[r2SCAN+rVV10] Cs-Na-Au compound CsNa6Au2 [No. 123]: elastic shear modulus = 7 GPa, E = 17 GPa
[the study of adsorption in HSE06+D4 (starting from r2SCAN's structures)] Hf2Zn3Al [R-3m], (0001) surface: hydrogen adsorption energy E_ads at the HSE06-D4 level = -0.86 eV
[r²SCAN] BiAsS3 [Pna21]: magnetic moment = 0.00 μB/atom
[r2SCAN+rVV10] α-cobalt metavanadate: B0 = 91 GPa
[r2SCANh] manganese tantalum oxide MnTaO4 [No. 2]: theoretical band gap = 2.36 eV
[r²SCAN] (013) In3SiCN3 surface [No. 6]: γ_surf = 1.64 J m⁻²
[r²SCAN] La-Al compound La5Al9 [No. 166], (0001) slab: work function φ = 2.82 eV
[r²SCAN] tantalum aluminum carbide Ta18Al6C13 [No. 189], no spin: ΔEf = -0.60 eV per atom
[r2SCAN+rVV10] lanthanum gold arsenide La5Au2As [No. 55], (110) slab: γ_surf = 0.91 J m⁻²
[HSE06] CdI2-type manganese(II) iodide: theoretical direct band gap = 3.72 eV; vs measured: MnI2 (P-3m1): band gap 4.4 eV (film, 1 layer, scanning tunnelling microscopy and spectroscopy)
[HSE06] Ag2MgSiSe4 [No. 7]: theoretical direct band gap = 2.40 eV, theoretical energy gap including spin-orbit interaction = 2.32 eV
[r²SCAN] In2Sn3S7 [P21/m]: cell volume per atom = 23.2 Å³/atom
[r2SCAN+rVV10] double perovskite Cs2BiCuCl6 [Fm-3m]: cell volume per atom = 28.2 Å³/atom
[r²SCAN] Rb2Mn2C12O12·2H2O [No. 14]: theoretical band gap = 2.05 eV
[r²SCAN] Y-Ni-Ga compound Y2Ni2Ga [No. 71]: magnetic moment = 0.00 μB/atom
[BEEF-vdW, on RPBE's structures] Cu-Sn compound Cu6Sn5 [No. 15], (102) slab: adsorption energy ΔE_H calculated with the BEEF-vdW functional = 0.00 eV
[PBEsol] HfTaN [P4/nmm], (110) surface: γ_surf = 2.14 J m⁻²
[AMSET in r2SCAN with spin-orbit coupling] ordered Cd0.8Zn0.2S [No. 82], temperature: 300, carriers: electrons, doping: 19: electron mobility at 300 K (AMSET) = 269 cm² V⁻¹ s⁻¹, n-type Seebeck coefficient S (10¹⁹ cm⁻³, 300 K, AMSET) = -107 uV/K, (S²σ)_max (n-type, T = 300 K, AMSET) = 4.7 μW/(cm K²)
[r2SCAN+rVV10] Cs2KSbBr6 [No. 225]: B0 = 17 GPa
[r2SCAN+rVV10] Gd-Os compound Gd2Os [No. 62], (011) slab: work function φ = 2.81 eV
[r²SCAN] lithium lanthanum copper germanide LiLaCuGe2 [No. 119], (103) slab (remark: on the LiGe side of (103), N next to La, H to Ge and La): Ea(NH3* dissociation, r2SCAN) = 1.07 eV, dissociative adsorption barrier of gas-phase NH3 (r2SCAN) = 0.30 eV, r2SCAN saddle-point energy for NH3 dissociation = 0.302 eV
[r²SCAN] Ta4Os [R-3m], (01-12) surface: work function φ = 3.74 eV
[r²SCAN] Y-Mg compound Y5Mg24 [No. 217], (110) slab: γ_surf = 0.85 J m⁻²
[r²SCAN] (100) Na3AsSe3 surface [No. 198]: valence band maximum below the vacuum level = 4.93 eV
[PBEsol] CuGeSiP3 [Cm], (11-1) surface: γ_surf = 0.77 J m⁻²
[r2SCAN+rVV10] Na3SbTe3 [P213]: density = 4.41 g cm⁻³, energy above the convex hull of competing phases = 9 meV/atom, cohesive energy = 2.72 eV per atom
[HSE06] Sb2AsS2 [No. 12]: theoretical direct band gap = 0.85 eV, theoretical energy gap including spin-orbit interaction = 0.60 eV
[r²SCAN] Sr3Er2O5Br2 [I4/mmm], (001) surface, atoms: as cut (remark: 4f levels left out): depth of the valence band maximum below the vacuum level in semilocal DFT = 6.34 eV, depth of the conduction band minimum below the vacuum level in semilocal DFT = 2.27 eV
[HSE06] In3AsSe3 [Cm]: theoretical direct band gap = 0.93 eV, theoretical energy gap including spin-orbit interaction = 0.90 eV
[r²SCAN] hafnium zirconium molybdenum oxide Hf14ZrMoO32 [No. 1]: density = 9.62 g cm⁻³, energy above the convex hull of competing phases = 15 meV/atom, cohesive energy = 7.66 eV per atom
[r²SCAN] potassium magnesium telluride K2MgTe2 [No. 72]: elastic shear modulus = 8 GPa, E = 20 GPa
[r²SCAN] BiMoO4 [Pnna], (001) surface: γ_surf = 0.58 J m⁻²